Simulation summary

TiVO4 in Pc, +1.5% biaxial strain in the (001) plane by DFT-PBE → DOS near EF (about ±0.4 eV) 0.333 states/eV per atom, spin polarisation in the vicinity of the Fermi level 89.64 %, largest local spin magnetic moment μ_spin 0.973 μ_B, strain energy Es 3.718 meV atom⁻¹, mean in-plane stress σ∥ (positive = tensile) 4.078 GPa
ordered Sn1.5Si1.5Ge2C in Pmm2, #25, +2% (100) biaxial strain by DFT (LDA) → DOS near EF (about ±0.4 eV) 0.172 states/eV per atom
TiPt3Se8 in C2/m, +2.4% biaxial strain in the (100) plane by r²SCAN+D3(BJ) → DOS near EF (about ±0.4 eV) 0.281 states/eV per atom, strain energy Es 10.54 meV atom⁻¹, mean in-plane stress σ∥ (positive = tensile) 3.283 GPa
CoMn2O4 in Fd-3m, #227 by DFT-PBEsol (remark: not the ground state; doubtful) → DOS near EF (about ±0.4 eV) 0.650 states/eV per atom, spin polarisation in the vicinity of the Fermi level -95.77 %, largest local spin magnetic moment μ_spin 1.993 μ_B
ordered PdTe0.5Se1.5 in Pc, #7 by optB88-vdW → DOS near EF (about ±0.4 eV) 0.581 states/eV per atom
LaAl3C3 in P63/mmc, #194, pressurized to 6 GPa by rev-vdW-DF2 → DOS near EF (about ±0.4 eV) 0.187 states/eV per atom
TaVN2 in P3m1, #156, -1% axial strain in the [0001] direction by WC → DOS near EF (about ±0.4 eV) 0.554 states/eV per atom
CoNi3Si8 in Pmmm, #47, [001]–[100] shear strain: +3.38% by revPBE → DOS near EF (about ±0.4 eV) 0.178 states/eV per atom
In6N5P in P3m1, #156, -0.8% (0001) biaxial strain by DFT-PBEsol → DOS near EF (about ±0.4 eV) 0.072 states/eV per atom, strain energy Es 1.607 meV atom⁻¹, mean in-plane stress σ∥ (positive = tensile) -1.734 GPa
WMo7Ir5Pt3 in Pm, #6 by r²SCAN+rVV10 → DOS near EF (about ±0.4 eV) 0.558 states/eV per atom
TaNbMo2Al12 in Pmmm by vdW-DF → DOS near EF (about ±0.4 eV) 0.398 states/eV per atom
ZrCo6Ge6 in P6/mmm, #191 by r²SCAN+rVV10 → DOS near EF (about ±0.4 eV) 0.583 states/eV per atom
cubic spinel V2AlO4 by DFT (LDA) → DOS near EF (about ±0.4 eV) 0.598 states/eV per atom
VSSe in P3m1, +2% biaxial strain in the (0001) plane by DFT (LDA) → DOS near EF (about ±0.4 eV) 0.654 states/eV per atom, spin polarisation in the vicinity of the Fermi level -10.89 %, largest local spin magnetic moment μ_spin 0.618 μ_B
HfZr2NbO8 in Cm, #8 by WC (remark: doubtful) → DOS near EF (about ±0.4 eV) 0.287 states/eV per atom
Y3FeB7 in Cmcm, #63 by WC → DOS near EF (about ±0.4 eV) 0.277 states/eV per atom
Nb5V2C3N4 in Imm2, #44, ε_biax = +2.4% in the (001) plane, all other strains zero by DFT-PBEsol → DOS near EF (about ±0.4 eV) 0.578 states/eV per atom, strain energy Es 25.74 meV atom⁻¹, mean in-plane stress σ∥ (positive = tensile) 16.38 GPa
WMo2ReS8 in Imm2, #44 by PBE+D3(BJ) → DOS near EF (about ±0.4 eV) 0.236 states/eV per atom
TiMoSe4 in Pmma, #51, pressurized to 2 GPa by PBE+D3(BJ) → DOS near EF (about ±0.4 eV) 0.599 states/eV per atom
ZrTi2NbO8 in P-1, #2 by LDA (VWN) (remark: doubtful) → DOS near EF (about ±0.4 eV) 0.362 states/eV per atom
MgTi11Si8 in P4/m, #83, -0.8% (001) biaxial strain by DFT (LDA) → DOS near EF (about ±0.4 eV) 0.748 states/eV per atom
KCoF3 in P4/mmm, -3% uniaxial strain along [100], other dimensions held by DFT-PBEsol → DOS near EF (about ±0.4 eV) 0.667 states/eV per atom, largest local spin magnetic moment μ_spin 2.625 μ_B, strain energy Es 6.005 meV atom⁻¹, uniaxial stress (tension positive) -4.731 GPa [observed: unstrained KCoF3 (P4/mmm): ordered moment = 3.33 μB (powder, for Co, neutron diffraction)]
WTaO4 in Pmn21, at 12 GPa by DFT-PBE → DOS near EF (about ±0.4 eV) 0.211 states/eV per atom, enthalpy relative to the I-4m2 phase 1.17 meV atom⁻¹
WMo2N3 in P-3m1 by AM05 → DOS near EF (about ±0.4 eV) 0.453 states/eV per atom
ordered Sn0.75Si0.75Ge0.5C in P3m1, #156, -1.5% axial strain in the [1-100] direction by rev-vdW-DF2 → DOS near EF (about ±0.4 eV) 0.139 states/eV per atom, strain energy Es 2.261 meV atom⁻¹, uniaxial stress (tension positive) -2.587 GPa
MoCoB in Pnma, +0.5% biaxial strain in the (010) plane by DFT-PBE → DOS near EF (about ±0.4 eV) 0.566 states/eV per atom, strain energy Es 0.759 meV atom⁻¹, mean in-plane stress σ∥ (positive = tensile) 2.364 GPa
IrTe2 in Pa-3 by DFT-PBE → DOS near EF (about ±0.4 eV) 0.664 states/eV per atom
CuIn4GaS8 in F-43m, #216, +1% (111) biaxial strain by rev-vdW-DF2 → DOS near EF (about ±0.4 eV) 0.090 states/eV per atom
Hf3VS8 in P2/m, #10, -1% axial strain in the [010] direction by PBE+D3(BJ) → DOS near EF (about ±0.4 eV) 0.286 states/eV per atom, spin polarisation in the vicinity of the Fermi level 74.89 %, largest local spin magnetic moment μ_spin 1.046 μ_B, strain energy Es 0.898 meV atom⁻¹, uniaxial stress (tension positive) -1.394 GPa
TiTa2NbO8 in Immm by DFT (LDA) → DOS near EF (about ±0.4 eV) 0.522 states/eV per atom
ZrCd2 in P63/mmc, #194, lattice parameters set to TiCd2 values by DFT-PBEsol (remark: doubtful) → DOS near EF (about ±0.4 eV) 1.036 states/eV per atom
MnHfSi in Cmcm, #63 by DFT-r2SCAN → DOS near EF (about ±0.4 eV) 0.571 states/eV per atom, spin polarisation in the vicinity of the Fermi level -28.96 %, largest local spin magnetic moment μ_spin 2.561 μ_B